Simulation summary

rigid-ion Morse (force field) predicts that Ba2SrTi3O9 in P-3m1 has a C44 of 76.98 GPa.
As measured, GdCu (Pm-3m) has a volume of 21.47 Å³/atom (diffraction). PBE predicts that GdCu in Pm-3m has a V/N of 21.7 Å3/atom.
PET-OMat-S (machine-learned potential) predicts that orthorhombic ScNiZn in Cmcm has a wavenumber of the lowest-lying optical phonon at the Brillouin zone centre (negative if imaginary) of 110.5 1/cm.
WC predicts that tetragonal SrFeO2 in P4/mmm (antiferromagnetic order between adjacent (001) planes) has a total magnetic moment per atom of 0.00 μ_B/atom.
MACE-MPA-0 (machine-learned potential) predicts that cubic BaMoO3 has a wavenumber of the lowest-lying optical phonon at the Brillouin zone centre (negative if imaginary) of 106.8 1/cm.
MACE-MPA-0 (machine-learned potential) gives monoclinic Nb3TiO8 in C2/m an enthalpy of formation of -2.73 eV/atom.
r2SCAN predicts that rhombohedral ordered Mg0.5Hg0.5S in R3m (ε_biax = -3% in the (0001) plane) has an E_strain of 13.94 meV atom⁻¹ and a mean in-plane stress σ∥ (positive = tensile) of -3.048 GPa.
PBE gives trigonal ordered Sn0.25Ge0.25Si0.5O2 in P3m1 a V/N of 20.9 Å3/atom.
GFN1-xTB (tight binding) predicts that a 2D sheet of ordered MoS0.5Se1.5 has an electron effective mass m* of 0.58 mₑ.
MACE-MPA-0+D3(BJ) (machine-learned potential) predicts that trigonal HfSnSe4 in P-3m1 has a V/N of 25.3 Å3/atom.
PBEsol gives rhombohedral TaCr3Si4 in R3 (ε_[0001] = +1%, uniaxial) a calculated Eg of 0.00 eV.
SevenNet-l3i5 (machine-learned potential) gives eta-Hf3N2 (ε_biax = -1% in the (0001) plane) a V/N of 13.9 Å3/atom.
PET-MAD-S 1.6 (machine-learned potential) predicts that rhombohedral ordered Mg0.5Zn0.5Se in R3m (ε_biax = +1.5% in the (0001) plane) (remark: without LO-TO splitting) has a maximum zone-center phonon frequency (no LO-TO splitting) of 296 1/cm.
optB88-vdW predicts that rhombohedral ordered Sn0.5Ge0.5Se0.5Te0.5 in R3m (remark: doubtful: it includes the strain energy of another functional's geometry) has an enthalpy of formation of -0.31 eV/atom.
MACE-MPA-0 (machine-learned potential) predicts that cubic As2Sn2O7 in Fd-3m has a wavenumber of the lowest-lying optical phonon at the Brillouin zone centre (negative if imaginary) of -291.8 1/cm.
PBEsol gives DyLaNi2C4 in Amm2 (+2.4% biaxial strain in the (001) plane) a calculated Eg of 0.00 eV.
PBE predicts that normal spinel Mg2SnO4 in Fd-3m has a V/N of 11.6 Å3/atom.
PBE gives PrHg2 in P6/mmm (remark: not the ground state) a D(E) averaged from about 0.2 eV below to about 0.2 eV above EF of 1.908 states/eV per atom, an average vF of 1.596 10⁵ m/s, a near-EF spin polarization of 78.53 % and a largest single-site spin moment (m_max) of 2.254 μ_B.
LDA predicts that a sheet of MnBi2Se4 has a total magnetic moment per atom of 0.71 μ_B/atom.
LDA predicts that orthorhombic ordered Zr0.5Ti0.5Si in Pmm2 (at 10 GPa) has a V/N of 14.5 Å3/atom.
Measurements on SrSnO3 (orthorhombic, Pnma) find a density of 6.56 g/cm³ (powder, X-ray density). PBE predicts that cubic strontium stannate has a calculated density of 6.074 g/cm3 and a lattice parameter a of 4.112 Å.
PBE predicts that monoclinic Ga2Al2NP3 in Pm has a calculated Eg of 1.06 eV.
PBE gives tetragonal Ni7Ag2Cu19 in P4/mmm a total magnetic moment per atom of 0.00 μ_B/atom.
rev-vdW-DF2 gives Ge2Sb2O5 in P-3m1 a V/N of 14.7 Å3/atom.